DFT results

La4FeSb2Se10 in Pbcm / B3LYP / volume: 27.4 Å³ per atom [measured: volume 25.19 Å³/atom (293 K, diffraction)]
CaTiSiO5 in C2/c / BLYP / volume: 12.2 Å³ per atom [measured: volume 11.43 Å³/atom (diffraction)]